Within HSE06, KBeInF4 [P21/m] is found to have a calculated Eg (direct) of 1.75 eV and a bandgap calculated with spin–orbit coupling (SOC) of 1.73 eV.

Na3Li3CoCl8 [R-3m] was studied in HSE06, where its calculated Eg (direct) equals 4.52 eV.

KCeTe2 [R-3m] was studied in HSE06, where its calculated Eg (direct) equals 2.38 eV.

YbReSi2O7 [C2] was studied in HSE06, where its calculated Eg (direct) equals 0.87 eV.

BiAlV2O8 [P-3m1] was studied in HSE06, where its calculated Eg (direct) equals 4.09 eV, its bandgap calculated with spin–orbit coupling (SOC) equals 3.25 eV and its calculated min. direct gap (incl. SOC) equals 3.42 eV.

Mn3Ta2O8 [I41/a] was studied in HSE06, where its calculated Eg (direct) equals 3.88 eV and its bandgap calculated with spin–orbit coupling (SOC) equals 3.82 eV.

Within HSE06, C11H11BrO2S [P-1] is found to have a calculated Eg (direct) of 4.75 eV and a bandgap calculated with spin–orbit coupling (SOC) of 4.74 eV.

Within HSE06, KAg2NbBr8 [P-1] is found to have a calculated Eg (direct) of 0.94 eV and a bandgap calculated with spin–orbit coupling (SOC) of 0.93 eV.

Within r2SCAN+U+rVV10, RbKMnCl4 [P21/m] is found to have a calculated Eg (direct) of 4.56 eV.

Within HSE06, CaYbPBr [R3m] is found to have a calculated Eg (direct) of 1.43 eV, a bandgap calculated with spin–orbit coupling (SOC) of 0.80 eV and a calculated min. direct gap (incl. SOC) of 0.88 eV.

Within GW (G0W0 from r2SCAN), Ag2BeGeS4 [I-4] is found to have a calculated Eg (direct) of 2.80 eV, a quasiparticle weight at the valence band maximum of 0.77, a Z_CBM of 0.79, a bandgap calculated with spin–orbit coupling (SOC) of 2.79 eV and a calculated min. direct gap (incl. SOC) of 2.79 eV.

Within HSE06, C14H14S2 [P21] is found to have a calculated Eg (direct) of 4.59 eV and a bandgap calculated with spin–orbit coupling (SOC) of 4.56 eV.

Tl2CdSiTe4 [I-42m] was studied in HSE06, where its calculated Eg (direct) equals 1.06 eV, its bandgap calculated with spin–orbit coupling (SOC) equals 0.83 eV and its calculated min. direct gap (incl. SOC) equals 0.83 eV.

Within HSE06, MgGeB2O6 [C2/c] is found to have a calculated Eg (direct) of 6.24 eV and a bandgap calculated with spin–orbit coupling (SOC) of 5.71 eV.

BaZnOSe [Cmcm] was studied in GW (G0W0 from r2SCAN), where its calculated Eg (direct) equals 3.54 eV, its quasiparticle weight at the valence band maximum equals 0.78, its Z_CBM equals 0.82, its bandgap calculated with spin–orbit coupling (SOC) equals 3.50 eV and its calculated min. direct gap (incl. SOC) equals 3.50 eV.

MnUO4 [Imma] was studied in HSE06, where its calculated Eg (direct) equals 2.01 eV and its bandgap calculated with spin–orbit coupling (SOC) equals 1.79 eV.

C12H8F12I2N2 [P-1] was studied in HSE06, where its calculated Eg (direct) equals 5.43 eV, its bandgap calculated with spin–orbit coupling (SOC) equals 5.11 eV and its calculated min. direct gap (incl. SOC) equals 5.18 eV.

Within r2SCAN+rVV10, B2F4 [P21/c] is found to have a calculated Eg (direct) of 5.38 eV.

Within HSE06, KVTeO5 [P21/c] is found to have a calculated Eg (direct) of 4.54 eV, a bandgap calculated with spin–orbit coupling (SOC) of 4.53 eV and a calculated min. direct gap (incl. SOC) of 4.53 eV.

ScRuH3 [Cmc21] was studied in r2SCAN, where its calculated Eg (direct) equals 0.82 eV.

UO2(O2)·4H2O [C2/c] was studied in HSE06, where its calculated Eg (direct) equals 4.23 eV, its bandgap calculated with spin–orbit coupling (SOC) equals 4.02 eV and its calculated min. direct gap (incl. SOC) equals 4.02 eV.

Within HSE06, C5H3NOS [P21/c] is found to have a calculated Eg (direct) of 3.59 eV and a bandgap calculated with spin–orbit coupling (SOC) of 3.55 eV.

LaNbO4 [P2/c] was studied in HSE06, where its calculated Eg (direct) equals 5.23 eV and its bandgap calculated with spin–orbit coupling (SOC) equals 4.94 eV. When LaNbO4 (C2/c) is measured, the optical gap is 4.35 eV (from a fit that allows for excitons, at an unstated temperature, by diffuse reflectance, on a powder). When LaNbO4 (monoclinic fergusonite, C2/c) is measured, the band gap is 4.35 eV (powder, UV-vis diffuse reflectance).

Within r2SCAN+U, Li2AgPuBr8 [P-1] is found to have a calculated Eg (direct) of 0.25 eV and a bandgap calculated with spin–orbit coupling (SOC) of 0.22 eV.

Within r2SCAN+rVV10, C6H3Cl2OTl [P21/c] is found to have a calculated Eg (direct) of 3.31 eV and a bandgap calculated with spin–orbit coupling (SOC) of 2.95 eV.

NOF [P212121] was studied in HSE06, where its calculated Eg (direct) equals 5.15 eV and its bandgap calculated with spin–orbit coupling (SOC) equals 4.91 eV.

Within HSE06, NaLa2CuS4 [Cmcm] is found to have a calculated Eg (direct) of 2.06 eV and a bandgap calculated with spin–orbit coupling (SOC) of 1.99 eV.

Sr2CaUP4 [P2/m] was studied in HSE06, where its calculated Eg (direct) equals 1.02 eV, its bandgap calculated with spin–orbit coupling (SOC) equals 0.34 eV and its calculated min. direct gap (incl. SOC) equals 0.79 eV.

C6H14N4O6Zn [P-1] was studied in HSE06, where its calculated Eg (direct) equals 6.59 eV and its bandgap calculated with spin–orbit coupling (SOC) equals 6.57 eV.

C6H5N5 [Cc] was studied in r2SCAN+rVV10, where its calculated Eg (direct) equals 3.47 eV.

Within HSE06, Cs2RbSb2Cl9 [P-3m1] is found to have a calculated Eg (direct) of 2.97 eV, a bandgap calculated with spin–orbit coupling (SOC) of 2.63 eV and a calculated min. direct gap (incl. SOC) of 2.78 eV.

Within HSE06, RbFe2Se3 [Cmcm] is found to have a calculated Eg (direct) of 2.17 eV.